compound & symmetry & theory & remark & energy of formation [eV/atom] & observed \\
\hline
HgMg$_{2}$S$_{2}$Se & P3m1 & PBEsol & - & -0.9 & - \\
LiLa$_{4}$VO$_{8}$ & Cmmm & PBE+U & - & -3.4 & - \\
Mo6NiS8 & R-3 & SevenNet-l3i5 (machine-learned potential) & - & -0.6 & - \\
Al$_{8}$P$_{2}$As$_{3}$Sb$_{3}$ & P3m1 & MACE-MPA-0 (machine-learned potential) & - & -0.3 & - \\
SnReS$_{2}$Se$_{2}$ & P3m1 & PET-OMat-S (machine-learned potential) & doubtful: it includes the strain energy of another functional's geometry & -0.1 & - \\
LiPt2S3 & R-3m & PBE & doubtful: it includes the strain energy of another functional's geometry & -0.6 & - \\
In$_{2}$CS & R3m & r²SCAN+rVV10 & - & 0.1 & - \\
Ba$_{2}$VIrO$_{6}$ & Fm$\bar{3}$m & PBE+U & - & -2.4 & - \\
TiNbAl6 & C2/m & PBE & doubtful: it includes the strain energy of another functional's geometry & -0.4 & - \\
B$_{3}$AlN$_{2}$P$_{2}$ & P3m1 & PBE & doubtful: it includes the strain energy of another functional's geometry & -0.5 & - \\
PdSi & Pmmn & PET-OMAD-S (machine-learned potential) & - & -0.5 & PdSi (Pnma): formation enthalpy -57.8 kJ/mol \\
Na$_{2}$NdBiSb & P4/nmm & PBEsol & - & -0.4 & - \\
Ga$_{3}$Al$_{3}$P$_{4}$As$_{2}$ & Pmm2 & PBEsol & - & -0.4 & - \\
Fe$_{2}$Co$_{2}$N & P4/mmm & LDA & doubtful: it includes the strain energy of another functional's geometry & -0.1 & - \\
Ti$_{2}$BSn & P6$_{3}$/mmc & PET-OMat-S (machine-learned potential) & - & -0.5 & - \\
TiPt$_{2}$Se$_{4}$Te$_{2}$ & C2/m & PBEsol & - & -0.5 & - \\
Pb$_{2}$SbVO$_{6}$ & Pmm2 & LAK & doubtful: it includes the strain energy of another functional's geometry & -1.8 & - \\
V$_{2}$Fe$_{8}$Co$_{13}$B$_{6}$ & Fm$\bar{3}$m & PBE & - & -0.2 & - \\
B2 PdIn & - & MACE-MPA-0 (machine-learned potential) & - & -0.5 & formation enthalpy -122.8 kJ/mol, or -0.6364 eV/atom (powder, 320 K, liquid-tin solution calorimetry) \\
Sb$_{2}$Al$_{3}$P$_{2}$As$_{3}$ & R3m & MACE-MPA-0 (machine-learned potential) & - & -0.1 & - \\
Ga$_{6}$Se$_{5}$S & Cm & r²SCAN+D4 & doubtful: it includes the strain energy of another functional's geometry & -0.7 & - \\
Sc$_{2}$InGaO$_{6}$ & R3 & rSCAN & doubtful: it includes the strain energy of another functional's geometry & -2.9 & - \\
Ca$_{3}$Ag$_{3}$PSb$_{2}$ & P$\bar{6}$ & PBEsol & - & -0.7 & - \\
CdPb$_{4}$Se$_{5}$ & I$\bar{4}$m2 & PW91 & doubtful: it includes the strain energy of another functional's geometry & -0.4 & - \\